* HfZr2SiO8 (P2/m): DFT (PBEsol) theoretical smallest valence-to-conduction band gap at the same k-point 2.518 eV
* Pb3ZrTi2O9 (Pmm2): r2SCAN meta-GGA ΔEf -2.59 eV/atom
* NbRu3Al2 (P-3m1): r2SCAN meta-GGA (remark: doubtful: it includes the strain energy of another functional's geometry) ΔEf -0.72 eV/atom
* NiFe2Co (P-6m2): PET-OMat-S (machine-learned potential) V/N 11.2 Å3/atom
* cadmium iodide, 2D sheet: LDA+SOC theoretical smallest valence-to-conduction band gap at the same k-point 2.363 eV
* WReS2Te2 (Pm): PET-MAD-S 1.6 (machine-learned potential) (remark: doubtful: it includes the strain energy of another functional's geometry) ΔEf -0.37 eV/atom
* MnCoTe2 (P-3m1): DFT (PBE) (remark: doubtful) electronic density of states near the Fermi level (within about 0.2 eV) 0.975 states/eV per atom, average electron speed at the Fermi level 3.051 10⁵ m/s, spin polarisation near the Fermi level -46.26 %
* Na2Sb4O11 (R-3c), +2% biaxial strain parallel to (10-10), zero out-of-plane strain: r2SCAN meta-GGA E_strained − E_unstrained 9.552 meV atom⁻¹, mean in-plane stress (negative in compression) 6.569 GPa
* Ga2NP (P3m1), -1.2% [0001] uniaxial strain: r2SCAN meta-GGA V/N 15.5 Å3/atom
* FeCo3Ni8O16 (R3m): PBE+U maximum spin magnetic moment on a single atom 4.190 μB
* ordered GaSb0.5As0.5 (P-4m2), with the lattice vectors of In2SbAs: r²SCAN+D3(BJ)-ATM theoretical VBM–CBM gap 0.00 eV; vs experiment: unstrained GaSb0.5As0.5 (alloy, F-43m): band gap = 0.81 eV
* Zn2SSe (R3m): DFT (PBE) lowest q = 0 optical phonon frequency ν_opt (minus sign if imaginary) 61.89 cm-1, ⟨ε∞⟩ 6.609, polarization-averaged long-wavelength refractive index 2.571
* wurtzite HgS (P63mc): PBE0 theoretical VBM–CBM gap 1.08 eV; vs experiment: HgS (red HgS, P3121): band gap = 2.1 eV
* TiSi2TaC4 (P3m1), +1.6% (11-20) biaxial strain: BLYP electronic density of states near the Fermi level (within about 0.2 eV) 0.310 states/eV per atom
* ordered Hf0.5Zr0.5Se2 (P-4m2): DFT (PBE) theoretical VBM–CBM gap 0.29 eV
* Cs2AuInBr6 (Fm-3m), at 1.5 GPa: DFT (PBEsol) V/N 31.3 Å3/atom
* CdTiSb2 (P3m1): DFT (PBEsol) average electron speed at the Fermi level 2.060 10⁵ m/s
* europium(II) hydride (Pnma), -1.5% (001) biaxial strain: DFT (PBEsol) maximum spin magnetic moment on a single atom 6.578 μB, E_strained − E_unstrained 2.027 meV atom⁻¹, mean in-plane stress (negative in compression) -1.533 GPa
* Nb4CN3 (P-3m1): DFT (PBEsol) cell parameter a 3.062 Å, unit-cell parameter c 10.64 Å, calculated density 8.182 g/cm³, ⟨dNN⟩ 2.181 Å, minimum first-shell distance around N 2.181 Å, maximum distance from N to its first-shell neighbors 2.295 Å
* Na4FeO3 (Cc): DFT (PBEsol) CBM effective mass 0.45 m_e
* Fe2CoPt (P2/m), with the lattice vectors of Fe2CoNi: DFT (PBEsol) ⟨dNN⟩ 2.363 Å, average Pt-site bond length (8 nearest neighbors) 2.454 Å
* GeSi5N8 (Pm): MACE-MPA-0 (machine-learned potential) V/N 10.9 Å3/atom
* InPt2 (Fd-3m): DFT (PBE) Poisson's ratio (Hill) 0.407, longitudinal sound velocity vl (polycrystalline) 3.532 km s⁻¹, isotropic aggregate VS 1.399 km s⁻¹, Debye temperature ΘD from the average sound velocity 178.3 K
* ordered Hf0.5Zr0.5N (P4/mmm), -3% biaxial strain parallel to (001), zero out-of-plane strain: DFT (PBEsol) theoretical VBM–CBM gap 0.00 eV
* Ca2BiTaO6 (P4/mmm), at 12 GPa: DFT (PBEsol) electronic density of states near the Fermi level (within about 0.2 eV) 0.151 states/eV per atom
* PdSn4 (Ccce): rev-vdW-DF2 V/N 24.3 Å3/atom; vs experiment: volume = 23.55 Å³/atom (diffraction)
* CdMg5O6 (Cm): MACE-MPA-0 (machine-learned potential) V/N 12.9 Å3/atom
* MoPtNiAl3 (Amm2): r2SCAN meta-GGA V/N 13.8 Å3/atom
* PdCu4Al4Sn (Cm), +1.5% biaxial strain parallel to (001), zero out-of-plane strain: DFT (PBEsol) E_strained − E_unstrained 5.600 meV atom⁻¹, mean in-plane stress (negative in compression) 4.080 GPa
* Sb2SSeTe (R3m), +1.5% biaxial strain parallel to (0001), zero out-of-plane strain: rVV10 theoretical VBM–CBM gap 0.46 eV
* B6N5P (Cm): rev-vdW-DF2 V/N 10.8 Å3/atom
* MnCoFe6 (Pmm2): MACE-MPA-0 (machine-learned potential) bulk modulus K 81 GPa